DFT results

crystal & symmetry & functional & volume [Å³/atom] & lab value \\
\hline
MnAs & P63/mmc & r²SCAN & 21.4 & MnAs (Pnma): volume = 16.73 Å³/atom (diffraction) \\